Calculated properties

Compound, Symmetry, Case, Method, Remark, Result, observed
NiMg6Li(114) slab, "I4/mmm, no. 139", without spin polarization, r²SCAN, -, surface energy per unit area 0.85 J/m², -
AuMnS2, "P6_3/mmc, no. 194", elements: metals, r²SCAN, -, lowest formation energy of an AB + BA antisite defect pair 1.76 eV, -
Ca4K2Si8O21, "P-1, no. 2", -, r²SCAN, -, mean atomic volume 13.7 A^3/atom, "volume = 13.75 Å³/atom (298 K, diffraction)"
Co5Tl2O10(001) slab, "P-1, no. 2", -, r²SCAN, -, IP 4.75 eV, -
BaLaTi4As4O2, P4/mmm, -, r²SCAN, -, formation enthalpy -1.81 eV atom⁻¹, -
CsCl-type SrO(211) slab, -, -, r²SCAN, perhaps lowered by a distortion, surface energy per unit area 0.51 J/m², -
MnHAsO3, P-31m, -, r²SCAN+U+rVV10, the magnetic order is undecided, largest site-resolved magnetic moment 4.29 μB; saturation magnetisation μ_0M_s 0.11 T; ferromagnetic stabilization energy relative to the lowest competing magnetic order -5 meV per magnetic atom, -
InPS4, I-4, -, HSE06, -, magnetization M 0.00 μB per atom, -
IrSbS, Pmn21, -, r²SCAN+rVV10, -, K0 149 GPa, -
CdMg8Na7OF23, "P1, no. 1", -, r²SCAN+rVV10, -, formation enthalpy -3.46 eV atom⁻¹, -
Al2SiS2, R3m, -, r²SCAN+D4, -, calculated density 2.24 g/cm3, -
Pb3MgS4, R-3m, -, r²SCAN+rVV10, -, calculated density 6.69 g/cm3; energy above the convex hull of competing phases 52 meV per atom; energy of cohesion 3.80 eV atom⁻¹, -
Co3FeTa4Ge4, "P-43m, no. 215", -, r²SCAN, -, largest site-resolved magnetic moment 1.29 μB; saturation magnetisation μ_0M_s 0.06 T; magnitude of the spin polarisation P at the Fermi energy 100 %; ferromagnetic stabilization energy relative to the lowest competing magnetic order 26 meV per magnetic atom, -
Cr2GeC MAX phase, P63/mmc, (20-21) surface, r²SCAN, -, surface energy per unit area 1.68 J/m², -
Mo3Se3I, "R-3, no. 148", -, r²SCAN, -, mean atomic volume 23.3 A^3/atom, -
Co2LaSi2(011) slab, "P2_1/c, no. 14", without spin polarization, r²SCAN, -, surface energy per unit area 1.52 J/m², -
ordered LiMg0.5Zn0.5P, "I-42d, no. 122", -, HSE06 with spin-orbit coupling, -, difference between the direct and fundamental band gaps (HSE06+SOC) 0.00 eV; HSE06 band gap reduction due to spin-orbit coupling 0.02 eV, -
WLi2O4(100) slab, "Fd-3m, no. 227", different surface termination, r²SCAN, may be polar, surface energy per unit area 2.79 J/m², -
Ru7Tb4Si6, "Im-3m, no. 229", -, r²SCAN, 4f moments left out, magnetization M 0.00 μB per atom, -
Na2Al2Si2Te2Se5S, P1, -, r²SCAN+rVV10, -, K0 20 GPa, -
G-phase Ni16V6Si7, -, "double counting: fixed, kelvin: 600", r²SCAN+DMFT at 600 K with a fixed double counting, -, "minimum of the magnetic-ion character at the VBM and at the CBM (DMFT, 0 if gapless or if the gap is set by a wide band) 0.00 %", -
KBa4Hf5N10, P4/n, -, r²SCAN, -, calculated density 7.51 g/cm3; energy above the convex hull of competing phases 71 meV per atom; energy of cohesion 5.88 eV atom⁻¹; density of states at the Fermi level 0.36 per eV per atom, -
defect stannite In2CdTe4, -, -, r²SCAN+rVV10, -, formation enthalpy -0.47 eV atom⁻¹, -
ordered Ta0.5Nb0.5N, "Pmm2, no. 25", -, r²SCAN, -, formation enthalpy -1.34 eV atom⁻¹, -
CuTl2Pb2, P4bm, (001) surface, r²SCAN, -, surface energy per unit area 0.27 J/m², -
AlNiPt2, "P4/mmm, no. 123", -, r²SCAN+rVV10, -, K0 236 GPa, -
rock-salt YbO, -, -, r²SCAN, -, mean atomic volume 13.6 A^3/atom, volume = 14.35 Å³/atom (diffraction)
Cu3AsS4, "I-42m, no. 121", -, r²SCAN, -, magnetization M 0.00 μB per atom, -
Re2WBa2O12, "P-1, no. 2", -, r²SCAN, -, equilibrium crystal shape (ECS) elongation 1.23; flatness of the Wulff polyhedron 1.11; Wulff area fraction of the main facet family 28 %; average surface energy γ_avg of the Wulff particle 0.30 J/m²; formation energy of a 5 nm nanoparticle -2.368 eV atom⁻¹; particle sphericity from the Wulff construction 0.90, -
Sn2Hf8Sc2N9, "P4/mmm, no. 123", -, r²SCAN, the magnetic order is undecided, largest site-resolved magnetic moment 0.43 μB; saturation magnetisation μ_0M_s 0.02 T; magnitude of the spin polarisation P at the Fermi energy 17 %; ferromagnetic stabilization energy relative to the lowest competing magnetic order 1 meV per magnetic atom, -
AlF3, "P-1, no. 2", -, r²SCAN, -, mean atomic volume 11.0 A^3/atom, AlF3 (R-3c): volume = 10.90 Å³/atom (diffraction)
Si7C7H9, "C2/m, no. 12", -, HSE06, -, calculated direct band gap 4.04 eV, -